{"formula": "intermetallic CoSn2", "sg": "I4/mcm, tetragonal", "case": "+2% axial strain in the [100] direction", "xc": "SevenNet-0 (machine-learned potential)", "average volume per atom [A^3/atom]": 18.7, "measured": "unstrained CoSn2 (I4/mcm): volume = 18.42 Å³/atom (diffraction)"}